First-principles data

InGaAl₂P₄ (P3m1, #156)
functional: GGA-PBEsol
V/N: 21.5 Å^3/atom

GeSi₂ (C2/m, #12), -1.5% biaxial strain parallel to (001)
functional: GGA-PBEsol
V/N: 20.6 Å^3/atom

L12 Ni₃Fe (Pm3̄m, #221), +1.2% biaxial strain parallel to (001)
functional: CHGNet 0.3.0 (machine-learned potential)
V/N: 11.0 Å^3/atom
experiment: unstrained Ni3Fe (Pm-3m): volume = 11.14 Å³/atom (diffraction)

TiSiCSn (Pmm2, #25)
functional: rev-vdW-DF2
V/N: 17.4 Å^3/atom

MnP-type PtSi
functional: revTPSS
V/N: 14.8 Å^3/atom
experiment: volume = 14.95 Å³/atom (diffraction)

HgIn₂S₄ (I4̄, #82)
functional: GGA-PBEsol
V/N: 25.2 Å^3/atom
experiment: HgIn2S4 (Fd-3m): volume = 22.57 Å³/atom (diffraction)

TaW₃Ag (Cm, #8), P = 5 GPa
functional: SevenNet-l3i5 (machine-learned potential)
V/N: 16.5 Å^3/atom

BaSrTi₂O₆ (P4mm, #99), uniaxial strain ε = +2.4% along [100]
functional: rigid-ion Morse (force field)
V/N: 12.5 Å^3/atom

GaBP₂ (P4̄m2, #115)
functional: SevenNet-0 (machine-learned potential)
V/N: 15.7 Å^3/atom

GaAs (P63/mmc)
functional: GGA-PBEsol
V/N: 19.0 Å^3/atom
experiment: GaAs (F-43m): volume = 22.59 Å³/atom (diffraction)

ErGdMn₁₂P₇ (P6̄, #174)
functional: PBE+U
V/N: 12.8 Å^3/atom

calcite-type GaBO3 (R-3c), +1.2% biaxial strain in the (0001) plane
functional: r²SCAN
V/N: 8.7 Å^3/atom
experiment: unstrained GaBO3 (R-3c): volume = 8.53 Å³/atom (100 K, diffraction)

In₂SeS (Pm, #6)
functional: PET-OMat-S+D3(BJ) (machine-learned potential)
V/N: 27.9 Å^3/atom

Mo₃CrN₄ (C2/m, #12), uniaxial strain ε = +1.5% along [0001]
functional: GGA-PBEsol
V/N: 9.4 Å^3/atom

V2H (C2/m), -3% biaxial strain in the (001) plane
functional: PET-MAD-S 1.6 (machine-learned potential)
V/N: 9.3 Å^3/atom

PF₄I (P4/nmm, #129)
functional: PET-MAD-S 1.6 (machine-learned potential)
V/N: 20.6 Å^3/atom

MgZnPI (P3m1, #156)
functional: GGA-PBE
V/N: 29.4 Å^3/atom

In8Te3Se3S2 (Pm), +1% biaxial strain in the (001) plane
functional: PBE+D3(BJ)
V/N: 31.1 Å^3/atom

rock-salt HfN (Fm3̄m, #225)
functional: GGA-PBE
V/N: 11.7 Å^3/atom
experiment: volume = 11.53 Å³/atom (diffraction)

Sc4YN5 (I4/mmm), -0.5% uniaxial strain along [001]
functional: GGA-PBEsol
V/N: 11.8 Å^3/atom

In6CS (P-6m2)
functional: MACE-MPA-0 (machine-learned potential)
V/N: 27.5 Å^3/atom

L12 ZrIr3 (Pm-3m)
functional: GGA-PBE
V/N: 15.7 Å^3/atom
experiment: volume = 15.33 Å³/atom (diffraction)

VCrMo₂N₄ (P3̄m1, #164), -3.6% biaxial strain parallel to (0001)
functional: GGA-PBE
remark: doubtful
V/N: 8.8 Å^3/atom

NbPBr (P3m1, #156)
functional: rev-vdW-DF2
V/N: 21.4 Å^3/atom